rock-salt AsSc in No. 225 by SevenNet-l3i5 (machine-learned potential) (remark: without LO-TO splitting) → highest Γ-point phonon frequency 229 cm^-1
cubic Ba2O6PbSn in No. 225, under biaxial strain of -1% in the (001) plane by PET-MAD-S 1.6+D3(BJ) (machine-learned potential) (remark: without LO-TO splitting) → highest Γ-point phonon frequency 748 cm^-1
orthorhombic Al2GaN3 in No. 71, +1.6% strain applied along the [100] axis by DFT-PBEsol (remark: without LO-TO splitting) → highest Γ-point phonon frequency 638 cm^-1
InS, two-dimensional crystal, keeping the InSe lattice by DFT-PBEsol (remark: without LO-TO splitting) → highest Γ-point phonon frequency 266 cm^-1
Y2ScInN4 in I4/mmm, +2% biaxial strain in the (110) plane by DFT-PBE (remark: without LO-TO splitting) → highest Γ-point phonon frequency 455 cm^-1
trigonal Al4SSe3 in No. 156 by PBE+D3(BJ) (remark: without LO-TO splitting) → highest Γ-point phonon frequency 470 cm^-1
In2PAs in P-4m2 by DFT (r2SCAN) (remark: without LO-TO splitting) → highest Γ-point phonon frequency 297 cm^-1
rhombohedral CdTe2Zn in No. 160 by PET-MAD-S 1.6 (machine-learned potential) (remark: without LO-TO splitting) → highest Γ-point phonon frequency 175 cm^-1
rhombohedral CaO8PbPt3 in No. 160 by MACE-MPA-0 (machine-learned potential) (remark: without LO-TO splitting) → highest Γ-point phonon frequency 528 cm^-1
trigonal CoNiTe2 in No. 164, +2% strain applied along the [0001] axis by DFT-PBEsol (remark: without LO-TO splitting) → highest Γ-point phonon frequency 216 cm^-1
tetragonal GeO4Ti in No. 109 by DFT-PBE (remark: without LO-TO splitting) → highest Γ-point phonon frequency 781 cm^-1
hexagonal-diamond Ge, +3% axial strain along [11-20] at fixed cross-section by PET-OMAD-S (machine-learned potential) (remark: without LO-TO splitting) → highest Γ-point phonon frequency 275 cm^-1; vs experiment: unstrained Ge (4-layer polytype, P63/mmc): highest zone-centre phonon = 299 cm⁻¹ (powder, Raman)
tetragonal PtY2Zn in No. 123, under biaxial strain of +1% in the (001) plane, other dimensions fixed by SevenNet-l3i5 (machine-learned potential) (remark: without LO-TO splitting) → highest Γ-point phonon frequency 170 cm^-1
rhombohedral GeN2Zn in No. 160, under biaxial strain of +0.8% in the (0001) plane by PET-MAD-S 1.6 (machine-learned potential) (remark: without LO-TO splitting) → highest Γ-point phonon frequency 794 cm^-1; vs experiment: unstrained GeN2Zn (Pna21): highest zone-centre phonon = 785.9 cm⁻¹ (single crystal, polarized micro-Raman)
K2CuPCl6 in Fm-3m by SevenNet-l3i5 (machine-learned potential) (remark: without LO-TO splitting) → highest Γ-point phonon frequency 274 cm^-1
Hf3GeO8 in P-43m by DFT (r2SCAN) (remark: without LO-TO splitting) → highest Γ-point phonon frequency 761 cm^-1
Cu2O in Pn-3m by DFT-PBE (remark: without LO-TO splitting) → highest Γ-point phonon frequency 614 cm^-1; vs experiment: highest zone-centre phonon = 79 meV (Γ4- (Γ15-) mode)
trigonal CNbTa in No. 164, under biaxial strain of +1.5% in the (11-20) plane, other dimensions fixed by PET-OMat-S (machine-learned potential) (remark: without LO-TO splitting) → highest Γ-point phonon frequency 621 cm^-1
orthorhombic NbO4W in No. 65, under biaxial strain of +1.5% in the (001) plane by DFT-PBEsol (remark: without LO-TO splitting) → highest Γ-point phonon frequency 655 cm^-1
cubic F6PdRb2 in No. 225, under biaxial strain of -1% in the (001) plane by DFT-PBEsol (remark: without LO-TO splitting) → highest Γ-point phonon frequency 592 cm^-1
2H-Si, under biaxial strain of -1% in the (10-10) plane by SCC-DFTB (tight binding) (remark: without LO-TO splitting) → highest Γ-point phonon frequency 512 cm^-1; vs experiment: unstrained Si (4-layer polytype, P63/mmc): highest zone-centre phonon = 516 cm⁻¹ (powder, Raman at room temperature)
rhombohedral AgMg in No. 166, under biaxial strain of -4.5% in the (0001) plane, other dimensions fixed by DFT (LDA) (remark: without LO-TO splitting) → highest Γ-point phonon frequency 278 cm^-1
L12 FePt3 in No. 221 by MACE-MPA-0 (machine-learned potential) (remark: not the ground state; without LO-TO splitting) → highest Γ-point phonon frequency 184 cm^-1
monoclinic GeO6Ti2 in No. 5 by rigid-ion Morse (force field) (remark: doubtful; without LO-TO splitting) → highest Γ-point phonon frequency 1006 cm^-1
tetragonal BiBr3Mg2Pb in No. 123 by PET-OMat-S (machine-learned potential) (remark: without LO-TO splitting) → highest Γ-point phonon frequency 214 cm^-1
2H-LiNbS2, -1.2% strain applied along the [11-20] axis by DFT-PBEsol (remark: without LO-TO splitting) → highest Γ-point phonon frequency 471 cm^-1
GeTe, two-dimensional crystal by PET-OMAD-S (machine-learned potential) (remark: without LO-TO splitting) → highest Γ-point phonon frequency 194 cm^-1
hexagonal MoSSe in No. 186, under biaxial strain of +0.8% in the (0001) plane by PBE+D3(BJ) (remark: without LO-TO splitting) → highest Γ-point phonon frequency 435 cm^-1; vs experiment: MoSSe (Janus 2H-type monolayer, P3m1): highest zone-centre phonon = 441 cm⁻¹ (monolayer, 298 K, Raman)
tetragonal As3GaIn2 in No. 119, under biaxial strain of -2.4% in the (001) plane by DFT (LDA) (remark: without LO-TO splitting) → highest Γ-point phonon frequency 254 cm^-1
orthorhombic Al2LuO6Sc in No. 44 by DFT-PBEsol (remark: without LO-TO splitting) → highest Γ-point phonon frequency 758 cm^-1
cubic Ga3InSb4 in No. 215 by DFT-PBEsol (remark: doubtful; without LO-TO splitting) → highest Γ-point phonon frequency 199 cm^-1
spinel Cr2O4Zn, under biaxial strain of +2.4% in the (001) plane, other dimensions fixed by DFT-PBEsol (remark: not the ground state; without LO-TO splitting) → highest Γ-point phonon frequency 615 cm^-1; vs experiment: unstrained Cr2O4Zn (cubic normal spinel, Fd-3m): highest zone-centre phonon = 684 cm⁻¹ (powder, 300 K, Raman)